DFT results

Task: estimate the r2SCAN result for a (11-22) slab of hexagonal MgTi5Ga3 intermetallic (P6_3/mcm, #193).
Answer: surface energy 1.72 J/m²

Task: estimate the r²SCAN+U result for Li2CrO3 (C2/c).
Answer: shear modulus G 47 GPa and elastic modulus (E) 122 GPa

Task: estimate the r²SCAN+rVV10, with faces that a learned potential relaxed and DFT didn't result for GaAl4Sb5 (Imm2).
Answer: E_form of a 5 nm particle from MLFF-relaxed slabs not re-relaxed in DFT -0.047 eV atom⁻¹

Task: estimate the r²SCAN+rVV10 result for monoclinic La3Mg3Ru2 intermetallic (C2/m, #12).
Answer: Wulff shape elongation 1.03, equilibrium crystal shape (ECS) flatness 1.07, dominant facet family's share of the equilibrium crystal shape (ECS) area 17 %, area-averaged γ of the equilibrium crystal shape (ECS) 0.919 J/m², 5 nm particle formation energy 0.017 eV atom⁻¹ and Wulff shape sphericity Ψ 0.95

Q: What does r2SCAN give for a (10-1) slab of monoclinic Mg2CdWO6 (magnesium cadmium tungsten oxide) (P2_1, #4)?
A: The surface energy is 1.09 J/m².

Q: What does r2SCAN give for trigonal Ba8Nb7O24 (barium niobium oxide) (P3m1, #156)?
A: The E_f is -3.14 eV atom⁻¹.

Task: estimate the r2SCAN result for orthorhombic Er3GaS6 (erbium gallium sulfide) (Cmc2_1, #36).
Answer: mass per unit volume 5.71 g/cc and energy relative to the most stable decomposition products 0 meV/atom
Measurements on it find a density of 5.83 g/cm³ (orthorhombic, X-ray density).

Task: estimate the r2SCAN result for orthorhombic Hf2TiO6 (hafnium titanium oxide) (Pbcn, #60).
Answer: mass per unit volume 8.08 g/cc, energy relative to the most stable decomposition products 22 meV/atom and cohesive energy 7.45 eV atom⁻¹

Task: estimate the r2SCAN result for tetragonal Ge2O6Zr (P4_2/mnm, #136).
Answer: E_f -2.35 eV atom⁻¹

Q: What does r²SCAN+rVV10 give for a (112) slab of monoclinic Ag5Cd3 intermetallic (C2/m, #12)?
A: The work function is 4.52 eV.

Task: estimate the PBEsol result for orthorhombic Cr3C2 (chromium carbide) (Pnma, #62).
Answer: K0 350 GPa
In experiments on Cr3C2 (Pnma), the bulk modulus is 319 GPa (polycrystal, ultrasonic interferometry).

Q: What does r2SCAN give for monoclinic BaGaBi2 intermetallic (C2/c, #15)?
A: The volume is 33.5 Å^3/atom.

Q: What does r2SCAN give for a (103) slab of tetragonal LaNiCuSn2 intermetallic (P4/nmm, #129) (nonmagnetic calculation)?
A: The work function is 3.97 eV.

Task: estimate the r2SCAN result for rhombohedral Mn5Co2 intermetallic (R-3m, #166).
Answer: mass per unit volume 7.31 g/cc, energy relative to the most stable decomposition products 65 meV/atom, cohesive energy 3.79 eV atom⁻¹ and D(EF) 0.49 per eV per atom

Q: What does r2SCAN give for Ta13Cr3 (Amm2)?
A: The volume is 17.2 Å^3/atom.

Q: What does r²SCAN+rVV10 give for Hg2Tl7 (P-3m1)?
A: The K0 is 36 GPa.

Task: estimate the r²SCAN+rVV10 result for orthorhombic HfCd7Sb16 (hafnium cadmium antimonide) (I222, #23).
Answer: mass per unit volume 6.55 g/cc, energy relative to the most stable decomposition products 119 meV/atom, cohesive energy 2.51 eV atom⁻¹ and D(EF) 0.15 per eV per atom

Q: What does band alignment in G0W0 (on r²SCAN's bands) give for a (021) slab of monoclinic Sc2Ti2O7 (scandium titanium oxide) (C2/m, #12)?
A: The G0W0 ionization potential is 8.51 eV and the E_vac − E_CBM (G_0W_0) is 2.52 eV.

Task: estimate the HSE06 result for CdI2-type GeS2.
Answer: calculated smallest direct gap 1.97 eV

Task: estimate the r²SCANh result for triclinic Ag8Hf4NbO32P7 (P1, #1).
Answer: E_f -2.31 eV atom⁻¹

Task: estimate the r2SCAN result for CoGaGe (P21/m).
Answer: net spin moment 0.00 μB per atom

Q: What does HSE06 give for Cu2InSe2S (C2/m)?
A: The net spin moment is 0.00 μB per atom.

Q: What does r²SCAN+rVV10 give for monoclinic Ca8Mn15NiSb16 (calcium manganese nickel antimonide) (Cm, #8)?
A: The K0 is 48 GPa.

Q: What does r2SCAN give for monoclinic Ag2In2S3Te (C2, #5)?
A: The shear modulus G is 15 GPa and the elastic modulus (E) is 40 GPa.

Q: What does r²SCAN+rVV10 give for monoclinic BaIn2Sb4 (barium indium antimonide) (P2_1/c, #14)?
A: The area-averaged γ of the equilibrium crystal shape (ECS) is 0.47 J/m², the dominant facet family's share of the equilibrium crystal shape (ECS) area is 15 %, the equilibrium crystal shape (ECS) flatness is 1.4, the Wulff shape elongation is 1.02, the Wulff shape sphericity Ψ is 0.933 and the 5 nm particle formation energy is -0.275 eV atom⁻¹.

Q: What does r2SCAN give for orthorhombic Sc3Hf2Sb3 (scandium hafnium antimonide) (Cmcm, #63)?
A: The volume is 24.3 Å^3/atom.

Q: What does r2SCAN give for hexagonal YCo6P4 (yttrium cobalt phosphide) (P-6m2, #187)?
A: The maximum local moment m_max is 0.78 μB, the net magnetization is 0.00 T, the unsigned degree of spin polarisation at EF is 0.00 % and the min(E_non-FM) − EFM is -11 meV per magnetic atom.

Task: estimate the r2SCAN result for ThGeO4 (I41/amd).
Answer: E_f -3.02 eV atom⁻¹

Task: estimate the r²SCAN+rVV10 result for tetragonal AgInTe2 (silver indium telluride) (I-42d, #122) (elements: metals).
Answer: minimum anti-site pair energy 0.84 eV

Task: estimate the r²SCAN+rVV10 result for α-SeTi2.
Answer: volume 16.1 Å^3/atom
In the lab, it shows a volume of 16.46 Å³/atom (diffraction).

Task: estimate the r2SCAN result for Sr2Pt3 (Cmce).
Answer: net spin moment 0.00 μB per atom

Q: What does r2SCAN give for orthorhombic Sr3Hg3Sn2 intermetallic (Cmcm, #63)?
A: The shear modulus G is 24 GPa and the elastic modulus (E) is 60 GPa.